Computed values

compound	symmetry	system	experiment	method	remark	result
In7Ga24AlN32	P-43m	-	-	r²SCANh	-	average volume per atom 12.1 A^3/atom
Al7Ta16AsO48	Fmmm	-	-	r2SCAN meta-GGA	-	formation energy from the elements -2.97 eV per atom
BaPr2ZnS5	I4/mcm	V_S^{0}	-	r2SCAN meta-GGA	unsure; 4f moments left out	change in total supercell magnetisation on introducing a vacancy 0.00 μB
Sc2ZrN3	Immm	interstitial Be	-	r2SCAN meta-GGA	-	Eb of one added Be atom -4.17 eV; partial atomic volume of a single added Be atom 6.8 Å³; net spin moment change of the simulation cell after inserting one beryllium atom 0.00 μB
NiRh3Cd2	R-3m	-	-	r2SCAN meta-GGA	-	mass per unit volume 10.58 g/cc; formation energy with respect to competing phases 115 meV atom⁻¹; density of states at the Fermi level 0.62 per eV per atom
Ta2B	I4/mcm	-	-	r2SCAN meta-GGA	-	bulk modulus K 261 GPa
Cu3TaTe2S2	Cmm2	-	-	r2SCAN meta-GGA	-	bulk modulus K 39 GPa
Y2Zr2N3(31-1) slab	C2/m	-	-	r2SCAN meta-GGA	-	r2SCAN molecular adsorption energy of H2O -0.73 eV
MgCuZn	Imma	(112) surface	-	r2SCAN meta-GGA	-	surface energy σ 1.40 J/m2
KCrV2O7	P2/c	-	-	r²SCAN+U	-	average volume per atom 12.0 A^3/atom
Ba3Pt2Sb3	P-62m	-	-	r2SCAN meta-GGA	-	magnetic moment 0.00 μB per atom
La5Bi2Sb2	Cmce	-	-	r²SCAN+rVV10	-	bulk modulus K 49 GPa
ThNiSn	F-43m	-	-	HSE06 hybrid DFT	-	calculated band gap 0.55 eV
cubic BaTiO3(211) slab	-	-	-	band alignment (HSE06, as a correction to r²SCAN+rVV10)	the crystal distorts in a learned potential	height of the HSE06 conduction band edge above the water reduction level at pH 7 0.43 eV; E(O₂/H₂O) − EV (HSE06, pH 7) 1.58 eV; HSE06 limiting driving force for water splitting at pH 7 on the most stable surface 0.43 eV
CrB-type ZrSi(111) slab	-	-	-	r2SCAN meta-GGA	-	surface energy σ 1.60 J/m2
trirutile-type NiSb2O6	-	-	-	r²SCAN+U	-	OH adsorption free energy 2.22 eV; overpotential for the oxygen evolution reaction (OER) 0.99 V; free energy change from *OH to *O 2.18 eV
Ga4Sb3As	P-43m	H_i	-	the study of a defect (r²SCAN+rVV10, against HSE06's band edges)	-	ΔHf of the defect at EF = E_VBM + Eg/2 in its most favorable growth limit 1.82 eV
Zr3O	P6322	-	-	r2SCAN meta-GGA	-	formation energy from the elements -1.51 eV per atom
ZrTi2N4	Pnma	-	-	r2SCAN meta-GGA	-	average volume per atom 10.3 A^3/atom
delafossite CuGaO2	R-3m	-	volume = 11.32 Å³/atom (diffraction)	r²SCAN+rVV10	-	average volume per atom 10.8 A^3/atom
chalcopyrite CdGeP2(110) slab	I-42d	-	-	the study of adsorption in HSE06 (starting from r²SCAN's structures)	-	energy of oxygen adsorption with the Heyd–Scuseria–Ernzerhof (HSE06) functional 0.55 eV; energy of sulfur adsorption with the Heyd–Scuseria–Ernzerhof (HSE06) functional -0.04 eV; difference in adsorption energies (O minus S) at the HSE06 level 0.59 eV
YPt2Zn3	P6/mmm	-	-	r2SCAN meta-GGA	-	magnetic moment 0.00 μB per atom
Ta2Cu	I4/mcm	-	-	r2SCAN meta-GGA	-	formation energy from the elements 0.03 eV per atom
Ti6In2N	P4/mmm	-	-	r2SCAN meta-GGA	the magnetic order is undecided	magnetic moment 0.53 μB per atom
Na2Pb(BO3)2	R-3	-	-	r2SCAN meta-GGA	-	bulk modulus K 83 GPa
AlSiP3	Pnma	-	-	DD-r²SCANH	-	DD-r2SCANH minimum direct gap minus fundamental gap 1.02 eV
Mn2Fe3Al4	I4/mmm	-	-	r2SCAN meta-GGA	-	mass per unit volume 5.50 g/cc; formation energy with respect to competing phases 55 meV atom⁻¹; cohesion energy 4.09 eV per atom; density of states at the Fermi level 0.55 per eV per atom
GaO	Imm2	In_i	-	r²SCAN, against HSE06's band edges	-	donor ionisation energy (EC − ED) 0.16 eV; distance of the deepest charge transition level from the closer band edge 0.16 eV
Ba3In2(PO4)4	P21/c	V_O^{0}	-	HSE06 hybrid DFT	-	change in total supercell magnetisation on introducing a vacancy 0.00 μB
kesterite Cu2ZnSiTe4	-	-	-	an optimally tuned hybrid (PBE-based)	-	tuned short-range exact-exchange mixing parameter 31.1 %; quadratic spread of the Wannier function used to tune the functional 3.17 Å²
MnCu5	C2/m	-	-	r2SCAN meta-GGA	-	average volume per atom 12.0 A^3/atom
BaAg7Cl12	Im-3	-	-	r²SCAN+rVV10	-	mass per unit volume 4.73 g/cc; formation energy with respect to competing phases 16 meV atom⁻¹; cohesion energy 3.00 eV per atom; density of states at the Fermi level 0.71 per eV per atom